| Crystal | Theory | Volume per atom [Å^3/atom] | experimental value |
|---|---|---|---|
| CsCl-type AuZn | PBEsol | 15.3 | volume 16.23 Å³/atom (diffraction) |